Calculated properties

We ran rev-vdW-DF2 on 1T-hafnium diselenide in P-3m1, no. 164 and found that its computed smallest valence-to-conduction band gap at the same k-point is 1.453 eV. When it is measured, the smallest direct gap is 2.02 eV (1T, reflectivity).